DFT results

According to M05, the neutral point defect As_Ga (site 6 of 6) in Ga6PAs4Sb (space group Cm) (36-atom cell) has a calculated width of the largest electronic gap close to EF of 1.534 eV and a calculated energy separation between the highest filled and lowest empty states of 1.534 eV.

At the PBEsol+U level, Cr4ZnMnS8 (space group I-4m2) shows a calculated width of the largest electronic gap close to EF of 0.944 eV and a calculated energy separation between the highest filled and lowest empty states of 0.944 eV.

According to r²SCANh, a neutral S-on-Se antisite (site 1 of 2) in Cd4SSe3 (space group Amm2) (32-atom cell) has a calculated width of the largest electronic gap close to EF of 1.630 eV and a calculated energy separation between the highest filled and lowest empty states of 1.630 eV.

At the evGW0@r²SCAN level, the point defect Hf_Mg in MgC2 (space group P42/mnm) (1 in 16) shows a calculated width of the largest electronic gap close to EF of 2.548 eV and a calculated energy separation between the highest filled and lowest empty states of 1.548 eV.

According to HSE, Se substituting for O (next to 2 Al and 1 Ti) in β-Al2TiO5 (space group Cmcm) (1 in 30) has a calculated width of the largest electronic gap close to EF of 3.418 eV and a calculated energy separation between the highest filled and lowest empty states of 3.418 eV.

According to HSE, the point defect In_Cd (site 1 of 5) in HgCd5S3Se3 (space group Cm) (1 in 15) has a calculated width of the largest electronic gap close to EF of 1.285 eV and a calculated energy separation between the highest filled and lowest empty states of 0.000 eV.

According to RS-DDH, a neutral P-on-Sb antisite (site 2 of 2) in Al7P2As3Sb2 (space group R3m) (56-atom cell) has a calculated width of the largest electronic gap close to EF of 1.055 eV and a calculated energy separation between the highest filled and lowest empty states of 1.055 eV.

At the HSE level, SnGeSeTe (space group Cc) shows a calculated width of the largest electronic gap close to EF of 0.303 eV and a calculated energy separation between the highest filled and lowest empty states of 0.303 eV.

According to r²SCAN, ordered Ga0.375Al0.625P (space group Amm2) has a calculated width of the largest electronic gap close to EF of 1.889 eV and a calculated energy separation between the highest filled and lowest empty states of 1.889 eV.

According to HSE, PtN2 (space group Pa-3) has a calculated width of the largest electronic gap close to EF of 2.427 eV and a calculated energy separation between the highest filled and lowest empty states of 2.427 eV.

As measured, In2Ba2O5 (Ima2) has an optical gap of 2.94 eV (at an unstated temperature, by diffuse reflectance spectroscopy, on a polycrystal). According to GGA-PBEsol, orthorhombic In2Ba2O5 has a calculated width of the largest electronic gap close to EF of 0.975 eV and a calculated energy separation between the highest filled and lowest empty states of 0.975 eV.

At the HSE level, the point defect P_N in Ba2NH (space group R3m) (1 in 7) shows a calculated width of the largest electronic gap close to EF of 2.278 eV and a calculated energy separation between the highest filled and lowest empty states of 2.278 eV.

At the HSE level, Sr2CaPbS4 (space group P2/m) shows a calculated width of the largest electronic gap close to EF of 3.125 eV and a calculated energy separation between the highest filled and lowest empty states of 3.125 eV.

According to r²SCAN, the point defect Ba_Rb in CuKRbAs (space group P21/m) (1 in 8) has a calculated width of the largest electronic gap close to EF of 1.244 eV and a calculated energy separation between the highest filled and lowest empty states of 0.000 eV.

At the B3LYP level, the point defect F_O (site 1 of 7) in Fe2PbP4O14 (space group P-1) (1 in 28) (remark: not the ground state; doubtful: the cell isn't fully relaxed) shows a calculated width of the largest electronic gap close to EF of 1.435 eV, a calculated energy separation between the highest filled and lowest empty states of 1.158 eV, a total spin moment ms of the cell of 19 Bohr magnetons and a maximum local spin moment of 4.187 Bohr magnetons.

At the DD-RSH-CAM level, TcCa2LiH6 (space group Fm-3m) shows a calculated width of the largest electronic gap close to EF of 4.292 eV and a calculated energy separation between the highest filled and lowest empty states of 4.292 eV.

At the mBEEF level, OsPbBaO6 (space group P312) shows a calculated width of the largest electronic gap close to EF of 0.734 eV and a calculated energy separation between the highest filled and lowest empty states of 0.734 eV.

At the HSE06@PBE level, the neutral point defect Te_Hg in ordered Hg0.5Mg0.5Te (space group R3m) (28-atom cell) shows a calculated width of the largest electronic gap close to EF of 1.527 eV and a calculated energy separation between the highest filled and lowest empty states of 1.527 eV.

When Si3N4 (Fd-3m) is measured, the band gap is 5.05 eV (γ, spinel). At the sX-LDA level, spinel Si3N4 shows a calculated width of the largest electronic gap close to EF of 4.381 eV and a calculated energy separation between the highest filled and lowest empty states of 4.381 eV.

At the DD-r²SCANH level, In2Cd2O5 (space group R3m) shows a calculated width of the largest electronic gap close to EF of 2.139 eV and a calculated energy separation between the highest filled and lowest empty states of 2.139 eV.

According to r²SCAN+rVV10, the point defect Pb_Cu in ZnCu2GeTe4 (space group I-42m) (1 in 8) has a calculated width of the largest electronic gap close to EF of 0.223 eV and a calculated energy separation between the highest filled and lowest empty states of 0.000 eV.

At the SG4 level, the point defect Pb_In in GaSnInF6 (space group P3) (25% Pb) shows a calculated width of the largest electronic gap close to EF of 2.652 eV and a calculated energy separation between the highest filled and lowest empty states of 0.000 eV.

According to HSE, Sn2Ge2Se3Te (space group Pm) has a calculated width of the largest electronic gap close to EF of 1.034 eV and a calculated energy separation between the highest filled and lowest empty states of 1.034 eV.

In experiments on undoped BaH2TeO2F4 (Pmn21), the optical gap is 5.9 eV. At the RS-DDH level, the point defect Al_Te in BaH2TeO2F4 (space group Pmn21) (1 in 4) (remark: doubtful) shows a calculated width of the largest electronic gap close to EF of 3.808 eV.

At the HISS level, In substituting for Tl in TlHgGaF6 (space group P312) (12.5% In) shows a calculated width of the largest electronic gap close to EF of 3.777 eV and a calculated energy separation between the highest filled and lowest empty states of 3.777 eV.

According to r²SCANh, the point defect Br_F (next to 2 Cd) in CdMgRb2F6 (space group P4/mmm) (1 in 18) has a calculated width of the largest electronic gap close to EF of 5.864 eV and a calculated energy separation between the highest filled and lowest empty states of 5.864 eV.

According to HSE06+D3(BJ), the point defect Br_S in SnGeSSe3 (space group P21/m) (1 in 4) has a calculated width of the largest electronic gap close to EF of 0.674 eV and a calculated energy separation between the highest filled and lowest empty states of 0.000 eV.

According to HSE, the point defect C_N (site 2 of 2) in B5N4P (space group I-4m2) (12.5% C) has a calculated width of the largest electronic gap close to EF of 0.351 eV and a calculated energy separation between the highest filled and lowest empty states of 0.000 eV.

According to HSE, the point defect Hg_Al (next to 3 P and 1 Si) in AlSiP (space group P3m1) (1 in 18) has a calculated width of the largest electronic gap close to EF of 1.307 eV and a calculated energy separation between the highest filled and lowest empty states of 0.000 eV.

When GaCuTe2 (I-42d) is measured, the band gap is 1.23 eV (chalcopyrite). According to HSE06+SOC, chalcopyrite GaCuTe2 has a calculated width of the largest electronic gap close to EF of 1.109 eV and a calculated energy separation between the highest filled and lowest empty states of 1.109 eV.

According to HSE, Hf substituting for V in MgCuVO4 (space group Cmcm) (1 in 4) has a calculated width of the largest electronic gap close to EF of 1.460 eV, a calculated energy separation between the highest filled and lowest empty states of 0.000 eV, a total spin moment ms of the cell of 1 Bohr magnetons and a maximum local spin moment of 0.399 Bohr magnetons.

According to DD-r²SCANH, the neutral point defect V_S (site 2 of 3) in InNa5S4 (space group P21/m) (40-atom cell) has a calculated width of the largest electronic gap close to EF of 3.421 eV and a calculated energy separation between the highest filled and lowest empty states of 3.421 eV.